Mn2CuCoSn2 (space group P-6m2)
functional: PET-OMat-S (machine-learned potential)
elastic stiffness coefficient c44: 23.91 GPa
ω_max(Γ) of the simulation cell: 228.3 1/cm
Poisson's ratio (Voigt–Reuss–Hill average): 0.429

VS2, sheet, two layers, turned 180°, S over a hollow
functional: DFT-LDA
density of states within about 0.2 eV of the Fermi energy: 0.954 states/eV per atom
maximum site-projected spin moment: 0.000 Bohr magnetons

Hf3Ta3Ti2 (space group Pmma), (2+2) SL
functional: rSCAN
remark: doubtful: it includes the strain energy of another functional's geometry
heat of formation: 0.14 eV atom⁻¹

BiSbSe2Te, nanosheet, bilayer, one layer rotated by 180°, Se directly above Te
functional: PBEsol+D3
CBM depth below vacuum: 4.78 eV

NiRuSi4 (space group P4/mmm), (1+1) SL
functional: DFT (PBEsol)
density of states within about 0.4 eV of the Fermi energy: 0.350 states/eV per atom

Li2ZnO2 (space group P-3m1)
functional: DFT (PBEsol)
density: 4.271 g/cm^3
mean nearest-neighbour distance: 1.962 Å
unit-cell parameter a: 3.128 Å
lattice parameter c: 5.106 Å
average distance between Zn and its 6 nearest neighbours: 2.180 Å

MoSTe (space group R3m)
functional: DFT-LDA
heat of formation: -0.66 eV atom⁻¹

BiSbSe3, nanosheet, 2L, parallel, top-layer Se over bottom-layer Sb
functional: HSE06+D3(BJ)
theoretical lowest direct bandgap: 0.862 eV

In3GaTe2SeS (space group P3m1), (3+3) SL
functional: MACE-MPA-0+D3(BJ) (machine-learned potential)
heat of formation: -0.38 eV atom⁻¹

VCrS4 (space group P2221), (2+2) SL
functional: DFT (PBE)
average distance between V and its 4 nearest neighbours: 2.200 Å

InGaS2, sheet, two layers, turned 180°, S over In
functional: r2SCAN+D3(BJ)
theoretical lowest direct bandgap: 1.931 eV

CoNiSi2 (space group Pmm2)
functional: WC
density of states within about 0.4 eV of the Fermi energy: 0.399 states/eV per atom
spin polarization near E_F: -15.17 %
maximum site-projected spin moment: 0.285 Bohr magnetons

HfZrNb2N4 (space group Pmc21), (2+2) SL
functional: DFT (PBE)
heat of formation: -1.39 eV atom⁻¹

rock-salt CdTe (space group Fm-3m)
functional: DFT (PBE)
remark: doubtful
density of states within about 0.4 eV of the Fermi energy: 0.368 states/eV per atom

LaGaO3 (space group Pm-3m)
functional: DFT (PBEsol)
average volume per atom: 11.6 A^3/atom
measured: LaGaO3 (Pnma): volume = 11.74 Å³/atom (diffraction)

zinc-blende gallium antimonide (space group F-43m)
functional: PET-MAD-S 1.6 (machine-learned potential)
average volume per atom: 28.9 A^3/atom

HfZrTi2Nb2N6 (space group P3m1), (1+1) SL
functional: PET-OMAD-S (machine-learned potential)
modulus of rigidity (Hill average): 138.4 GPa
Hill Young's modulus E_H: 354.7 GPa
elastic stiffness coefficient c11: 437.2 GPa
elastic stiffness coefficient c12: 150.5 GPa
elastic stiffness coefficient c13: 217.9 GPa
elastic stiffness coefficient c33: 390.2 GPa

NaBiTeSe (space group P3m1), 2 + 2 superlattice
functional: DFT (PBE)
density: 4.707 g/cm^3
mean nearest-neighbour distance: 2.868 Å
unit-cell parameter a: 5.170 Å
lattice parameter c: 13.37 Å
average distance between Te and its 4 nearest neighbours: 3.045 Å
average distance between Se and its 4 nearest neighbours: 2.954 Å

ZrSnS2SeTe (space group P3m1), (1+1) SL
functional: optB88-vdW
density of states within about 0.4 eV of the Fermi energy: 0.151 states/eV per atom

Th2N2BrCl (space group P4mm), (1+1) SL
functional: DFT (PBEsol)
average volume per atom: 19.7 A^3/atom

CsSnIClBr (space group Pmm2), (2+2) SL
functional: r2SCAN meta-GGA
heat of formation: -1.40 eV atom⁻¹

Cd2SeTe (space group P-4m2)
functional: PBE+D3(BJ)
CBM effective mass: 0.05 mₑ

MoSSe, nanosheet, bilayer, one layer rotated by 180°, S directly above Mo
functional: HSEsol
theoretical lowest direct bandgap: 1.645 eV

CsSnClBr2 (space group Pmmm)
functional: HSE06@PBE
theoretical bandgap energy: 2.37 eV
measured: CsSnClBr2 (alloy, Pm-3m): band gap = 2.1 eV (diffuse reflectance)